First-principles data

OFR2 predicts that LuCoC$_{2}$ (No. 38) has a ΔH$_{f}$ of -0.44 eV atom⁻¹. GGA-PBEsol predicts that gold has a length of lattice vector a of 4.082 Å. Experimentally, it has a = 4.078 Å (fcc, 298 K). revPBE predicts that CoCO3 (R-3c) has an orientation-averaged shear modulus G of 45.0 GPa, an effective isotropic Young modulus Y of 118 GPa, an isotropic transverse contraction ratio of 0.308, an elastic tensor component C$_{11}$ of 199 GPa, an elastic tensor component C$_{12}$ of 94.9 GPa and an elastic tensor component C$_{13}$ of 58.9 GPa. HSE06+D3 predicts that B2 HfRh has a spin contribution to the Rh magnetic moment of 0.29 μB. rVV10 gives hexagonal sodium antimonide a mean atomic volume of 29.5 A^3/atom. When it is measured, the volume is 29.48 Å³/atom (diffraction). DD-r2SCANH with spin-orbit coupling predicts that Ba$_{2}$YInTe$_{5}$ (No. 36) (cell and ions relaxed in r2SCAN+rVV10) has a calculated VBM–CBM gap of 1.43 eV. As measured, it has a band gap of 1.36 eV (powder, diffuse reflectance). PET-OMATPES (a learned potential that was trained on r2SCAN), at its own relaxed structure and not DFT's gives GdPd$_{3}$ (No. 221) a ΔH$_{f}$ of -0.86 eV atom⁻¹. As measured, it has a formation enthalpy of -319 kJ/mol (powder, direct synthesis calorimetry). PET-OMat, Reuss's bound at 300 K, on a structure that the potential relaxed and DFT didn't gives tetragonal germanium dioxide a bulk modulus B of 174 GPa. Experimentally, it has a bulk modulus of 258 GPa (rutile, K' assumed 7).